Calculated properties

| Compound | Space group | Case | measured | Theory | Atomic volume [Å^3/atom] |
|---|---|---|---|---|---|
| HfSeTe | C2/m | under uniaxial strain of -1.5% in the [010] direction | - | PBE+D3(BJ) | 27 |
| SnWTe4 | P3m1 | - | - | r²SCAN+rVV10 | 29 |
| B1 indium nitride | - | - | InN (P63mc): volume 15.39 Å³/atom (diffraction) | r2SCAN | 13 |
| CdZrNSb | P3m1 | - | - | PBE | 25 |
| cryolite-type sodium hexafluoroyttrate | - | - | - | r2SCAN | 14 |
| GeSi2O6 | C222 | - | - | PBEsol | 15 |
| Al2YbSb2 | P-3m1 | - | - | PBEsol | 25 |
| Al5ZrC6 | C2/m | - | - | PW91 | 11 |
| AlIn6As4Sb3 | R3m | -1% (0001) biaxial strain | - | PBE | 31 |
| Pt4GeSi | P-6m2 | - | - | PBEsol | 15 |
| 1T-platinum diselenide | - | - | volume 20.18 Å³/atom (diffraction) | LDA | 19 |
| ScLu2YO6 | R3 | - | - | PBEsol | 14 |